Calculated properties

compound & symmetry & system & method & remark & static relative permittivity & observed \\
\hline
Na2In3Cl5 & C2/m & - & DFT (r2SCAN) & - & 38.2 & - \\
TlIn$_{2}$RbSe$_{4}$ & P$\bar{6}$m2, No. 187 & (10$\bar{1}$0) in-plane biaxial strain of +2%, no out-of-plane cell relaxation & DFT (r2SCAN) & - & 21.0 & - \\
InKS & P2$_{1}$/m, No. 11 & +2% (001) biaxial strain & DFT (PBEsol) & - & 15.3 & - \\
CdZnMg$_{2}$Te$_{4}$ & Pm, No. 6 & +2.4% (001) biaxial strain & DFT (PBEsol) & doubtful & 9.9 & - \\
Sn$_{3}$CdCaO$_{8}$ & Cm, No. 8 & - & DFT (PBEsol) & - & 10.6 & - \\
CuYOSe & P4/nmm, No. 129 & - & DFT (PBEsol) & - & 19.4 & - \\
GaCuCl$_{4}$ & I$\bar{4}$, No. 82 & -2% (001) biaxial strain & DFT (PBEsol) & - & 5.1 & - \\
MgMoN2 & P63/mmc & +4.5% biaxial strain in the (10-10) plane, other dimensions held & DFT (PBEsol) & - & 18.5 & - \\
AuCsTeSe$_{2}$ & C2/c, No. 15 & - & DFT (r2SCAN) & - & 8.7 & - \\
ordered ZnS$_{0.25}$Se$_{0.75}$ & I$\bar{4}$2m, No. 121 & - & DFT (r2SCAN) & - & 9.3 & - \\
HgZn$_{2}$PI$_{3}$ & Pm, No. 6 & - & DFT (PBEsol) & - & 9.7 & - \\
GaSe (gallium selenide) & Pnnm, No. 58 & - & r2SCAN+D4 & - & 11.2 & GaSe (phase not stated): static permittivity 10.6 (in the basal plane) \\
Zn$_{2}$MgSrF$_{8}$ & Cmmm, No. 65 & +2.4% (001) biaxial strain & DFT (r2SCAN) & - & 9.8 & - \\
CaCl4 & P-1 & - & DFT (r2SCAN) & - & 9.0 & - \\
AlPtTa & F$\bar{4}$3m, No. 216 & - & DFT (PBEsol) & doubtful & 29.8 & - \\
β-silver aluminate & - & uniaxial strain ∥ [001]: +4.5% & DFT (r2SCAN) & - & 9.5 & - \\
GaCsSe$_{2}$ & C2/c, No. 15 & - & DFT (PBEsol) & - & 9.3 & - \\
ZrSrSO$_{6}$ & P312, No. 149 & - & DFT (r2SCAN) & - & 17.1 & - \\
SrO$_{3}$ & Aea2, No. 41 & - & DFT (PBEsol) & - & 10.1 & - \\
PtCaAs$_{2}$O$_{8}$ & C2/m, No. 12 & (001) in-plane biaxial strain of +2%, no out-of-plane cell relaxation & DFT (PBEsol) & - & 11.9 & - \\
ordered Cd$_{0.25}$Zn$_{0.75}$Te & P$\bar{4}$m2, No. 115 & -1.6% (001) biaxial strain & DFT (PBEsol) & doubtful & 11.6 & - \\
RbClF$_{2}$ & R$\bar{3}$m, No. 166 & - & DFT (PBEsol) & - & 5.9 & - \\
Be2HgSSe2 & Cmc21 & - & DFT (r2SCAN) & - & 11.2 & - \\
CuAlS$_{2}$ (copper aluminum disulfide) & P6$_{3}$/mmc, No. 194 & - & DFT (r2SCAN) & - & 9.2 & CuAlS2 (I-42d): static permittivity 7.78 (average over crystal directions) \\
VLiNaKSe$_{4}$ & I$\bar{4}$, No. 82 & - & DFT (PBEsol) & doubtful & 12.1 & - \\
GaAlCu$_{2}$O$_{4}$ & P$\bar{3}$m1, No. 164 & (1,1) superlattice & DFT (PBEsol) & - & 10.0 & - \\
MgCd4SeTe4 & Imm2 & - & DFT (PBEsol) & doubtful & 10.9 & - \\
LiBiSSe & R3m & - & DFT (PBEsol) & doubtful & 69.9 & - \\
PtSn3S8 & R-3m & - & DFT (PBEsol) & doubtful & 13.2 & - \\
PbCa$_{3}$Sr$_{3}$S$_{8}$ & R$\bar{3}$m, No. 166 & - & DFT (r2SCAN) & doubtful & 11.5 & - \\
CsKAuP & P21/m & at 1 GPa & DFT (PBEsol) & doubtful & 12.9 & - \\
Na2SrPbBr6 & R3 & on the lattice of Na2SrPbCl6 & DFT (r2SCAN) & - & 7.2 & - \\